Calculated properties

Q: What does LDA give for a sheet of BiOI (+2% uniaxial strain along a shortest lattice vector)?
A: The theoretical minimum vertical band gap is 1.776 eV.

Q: What does PBE+D3(BJ) give for SnSSe in Cm (-1.6% biaxial strain in the (001) plane)?
A: The theoretical minimum vertical band gap is 0.807 eV.

Q: What does HSE06@PBE give for rutile magnesium fluoride?
A: The theoretical minimum vertical band gap is 9.342 eV.
As measured, it has an optical gap of 11.8 eV (single crystal, approximate one-photon absorption edge).

Q: What does LDA (VWN) give for a nanosheet of MoS₂ (molybdenum disulfide)?
A: The theoretical minimum vertical band gap is 1.809 eV.

Task: estimate the B3LYP result for CsSrBrCl2 in P4/mmm.
Answer: theoretical minimum vertical band gap 6.341 eV

Task: estimate the TASK result for w-boron arsenide (-2% (0001) biaxial strain).
Answer: theoretical minimum vertical band gap 2.849 eV
When unstrained BAs (F-43m) is measured, the smallest direct gap is 4.12 eV (298 K, ellipsometry).

Q: What does HSE06 give for Pb2ZrTiO6 in Pmm2?
A: The theoretical minimum vertical band gap is 3.712 eV.

Q: What does HSE06@PBE give for tetragonal Ba₂PbHf₃O₉ in P4/mmm?
A: The theoretical minimum vertical band gap is 4.818 eV.

Task: estimate the LDA result for CaPbHf2O6 in P4/mmm.
Answer: theoretical minimum vertical band gap 3.107 eV

Task: estimate the HSE06@PBE result for ideal beta-cristobalite GeO2 in Fd-3m.
Answer: theoretical minimum vertical band gap 4.758 eV
Measurements on GeO2 (rutile, P42/mnm) find a band gap of 4.68 eV (10 K, optical absorption).

Q: What does HSE06 give for Pb3HfTi2O9 in P4mm?
A: The theoretical minimum vertical band gap is 3.284 eV.

Task: estimate the PBE0 result for 2H-WSe2 in P63/mmc (+3% uniaxial strain along [11-20]).
Answer: theoretical minimum vertical band gap 2.543 eV
Experimentally, WSe2 (P63/mmc) has a smallest direct gap of 1.69 eV (as the energy of the A exciton, extrapolated to 0 K, by reflectance contrast spectroscopy, on a flake 20 nm thick).

Task: estimate the GGA-PBE result for monoclinic Au₂Al₂Se₃Te in C2.
Answer: theoretical minimum vertical band gap 0.910 eV

Q: What does WC give for trigonal NaLiS₂ in P3m1 (+1.5% (0001) biaxial strain)?
A: The theoretical minimum vertical band gap is 1.211 eV.

Task: estimate the HSE06+D3(BJ) result for a nanosheet of As₂Se₃ (arsenic triselenide) (uniaxial Δa/a0 = -2.4%, with a the shortest lattice vector).
Answer: theoretical minimum vertical band gap 1.448 eV

Task: estimate the HSE06@PBE result for Mg5ZnO6 in P31m (+3% biaxial strain in the (10-10) plane, other dimensions held).
Answer: theoretical minimum vertical band gap 4.451 eV

Q: What does vdW-DF give for orthorhombic AgBiI₄ (silver bismuth tetraiodide) in Imma (under +4.5% shear between [100] and [001])?
A: The theoretical minimum vertical band gap is 1.228 eV.
In the lab, AgBiI4 (alloy, Fd-3m) shows a smallest direct gap of 1.8 eV (film, UV-vis absorption).

Q: What does GGA-PBE give for tetragonal Rb₂TaNbO₆ in P4/mmm (under +1.8% shear between [110] and [001])?
A: The theoretical minimum vertical band gap is 1.854 eV.

Q: What does GGA-PBE give for a nanosheet of TlI (thallium iodide)?
A: The theoretical minimum vertical band gap is 2.742 eV.

Q: What does LDA give for AlOCl in Pmmn?
A: The theoretical minimum vertical band gap is 5.724 eV.

Q: What does GW (G0W0 from LDA) give for rock-salt potassium iodide (under uniaxial strain of -1.5% in the [110] direction, other dimensions fixed)?
A: The theoretical minimum vertical band gap is 6.055 eV.
When unstrained KI (rocksalt, Fm-3m) is measured, the band gap is 6.2 eV.

Task: estimate the GGA-PBE result for monoclinic GeSi₂N₄ in Cc.
Answer: theoretical minimum vertical band gap 3.287 eV

Task: estimate the GGA-PBEsol result for orthorhombic SrPbHf₂O₆ in Amm2 (under uniaxial strain of -2.4% in the [010] direction, other dimensions fixed).
Answer: theoretical minimum vertical band gap 3.458 eV

Q: What does GGA-PBEsol give for beta-Ge3N4 in P63/m?
A: The theoretical minimum vertical band gap is 1.981 eV.